Ca3Ga3Ge2TaO14 (space group P321) by HSE06 hybrid DFT -> calculated minimum direct band gap 5.53 eV, crystallographic density Dx 4.98 g cm⁻³, formation energy ΔEcp relative to the most competing phases 15 meV/atom
AgMg2AlTe4 (space group I-42m) by HSE06 hybrid DFT -> calculated minimum direct band gap 2.68 eV
Zn5Te4Se (space group P3m1) by HSE06 hybrid DFT -> calculated minimum direct band gap 1.51 eV
CuGa2AsSe2 (space group I-4m2) by HSE06 hybrid DFT -> calculated minimum direct band gap 0.94 eV, calculated Eg^SOC 0.86 eV
Cu3PSe2S2 (space group Pmn21) by r2SCANh -> calculated minimum direct band gap 1.59 eV, calculated Eg^SOC 1.58 eV, crystallographic density Dx 4.91 g cm⁻³, formation energy ΔEcp relative to the most competing phases 20 meV/atom
Li2GeO3 (space group Cmc21) by HSE06 hybrid DFT -> calculated minimum direct band gap 5.65 eV [experiment: optical gap = 6.0 eV]
LiMgAs (space group F-43m) by HSE06 hybrid DFT -> calculated minimum direct band gap 2.52 eV, calculated Eg^SOC 1.84 eV
Ag2InGaTe4 (space group I-4) by HSE06+D3 -> calculated minimum direct band gap 1.27 eV, crystallographic density Dx 6.15 g cm⁻³, formation energy ΔEcp relative to the most competing phases 2 meV/atom [experiment: AgGa0.5In0.5Te2 (alloy, I-42d): band gap = 1.14 eV (film, optical absorption)]
Tl2Cu2SnTe4 (space group Fmm2) by HSE06 hybrid DFT -> calculated minimum direct band gap 0.93 eV, calculated Eg^SOC 0.61 eV
Ga5As3Te3 (space group Pc) by HSE06 hybrid DFT -> calculated minimum direct band gap 0.67 eV, calculated Eg^SOC 0.56 eV
ordered Ca2Ge0.5Si0.5O4 (space group F-43m) by HSE06 hybrid DFT -> calculated minimum direct band gap 4.32 eV, crystallographic density Dx 3.68 g cm⁻³, formation energy ΔEcp relative to the most competing phases 212 meV/atom
Zn2AlO2N (space group Cmc21) by HSE06 hybrid DFT -> calculated minimum direct band gap 3.28 eV, crystallographic density Dx 4.97 g cm⁻³, formation energy ΔEcp relative to the most competing phases 29 meV/atom
KNaSmNbO5 (space group P4/nmm) by HSE06 hybrid DFT (remark: 4f levels left out) -> calculated minimum direct band gap 4.96 eV
ordered MgSiAs1.5P0.5 (space group C2) by HSE06 hybrid DFT -> calculated minimum direct band gap 1.80 eV
GeSeS (space group I212121) by HSE06 hybrid DFT -> calculated minimum direct band gap 3.01 eV, calculated Eg^SOC 2.86 eV
layered lithium niobite by HSE06 hybrid DFT -> calculated minimum direct band gap 2.41 eV, calculated Eg^SOC 2.34 eV
CsK2PdF5 (space group P4/mbm) by HSE06 hybrid DFT -> calculated minimum direct band gap 4.67 eV
Mg3HgTe4 (space group I-42m) by HSE06 hybrid DFT -> calculated minimum direct band gap 2.30 eV, calculated Eg^SOC 2.01 eV
Zn4Sn3MoP16O48 (space group P1) by PBE0 -> calculated minimum direct band gap 4.57 eV, crystallographic density Dx 3.05 g cm⁻³, formation energy ΔEcp relative to the most competing phases 57 meV/atom
PbSnTe2 (space group R-3m) by HSE06 hybrid DFT -> calculated minimum direct band gap 0.72 eV, calculated Eg^SOC 0.13 eV
CuZn2GaTe4 (space group I-42m) by HSE06 hybrid DFT -> calculated minimum direct band gap 1.70 eV, calculated Eg^SOC 1.43 eV
PbTi3O7 (space group P21/m) by HSE06 hybrid DFT -> calculated minimum direct band gap 3.63 eV
strontium orthogermanate (space group P21/c) by r2SCANh -> calculated minimum direct band gap 5.42 eV, crystallographic density Dx 4.99 g cm⁻³, formation energy ΔEcp relative to the most competing phases -51 meV/atom
RbCu2TaTe4 (space group Ama2) by HSE06 hybrid DFT -> calculated minimum direct band gap 1.88 eV, calculated Eg^SOC 1.77 eV